DFT results

Formula; Space group; System; Functional; Remark; Result; observed
Cs3NbO4; Imm2; -; HSE06+BSE; -; "binding energy of the lowest Q = 0 exciton 0.796 eV; refractive index at 589 nm including excitonic effects 1.814"; -
Cu₂CdSnSeTe₃; Aem2; -; r2SCAN meta-GGA; -; "density ρ 5.912 g/cm3; mean NN distance 2.562 Å; cell length a 8.705 Å; unit cell dimension b 8.719 Å; c lattice constant 12.14 Å"; -
Ba₂WO₅; Pnma; [001]–[100] shear strain: +2.25%; HSE06 hybrid DFT; -; "calculated Eg^dir 4.343 eV; strain-induced change in total energy 1.180 meV per atom; shear component of the stress tensor 1.095 GPa"; unstrained Ba2WO5 (Pnma): band gap = 3.9 eV (powder, UV-vis diffuse reflectance)
GaAlP₂; R3m; -; revTPSS; -; average volume per atom 20 Å³/atom; -
Cs₂TeCl₂Br₄; I4/mmm; -; DFT (PBEsol); -; wavenumber of the lowest-lying optical phonon at the Brillouin zone centre (negative if imaginary) 21.80 cm-1; -
Mg3ZnIn2P2N8; P1; -; PET-OMat-S (machine-learned potential); without LO-TO splitting; highest Γ-point phonon frequency 880 cm-1; -
Rb3CoH6; Fm-3m; -; HSEsol; -; calculated band-gap energy 4.4 eV; -
Cu2CdGeTe4; I-42m; +2.4% biaxial strain in the (001) plane, other dimensions held; B3LYP; -; calculated Eg^dir 0.784 eV; -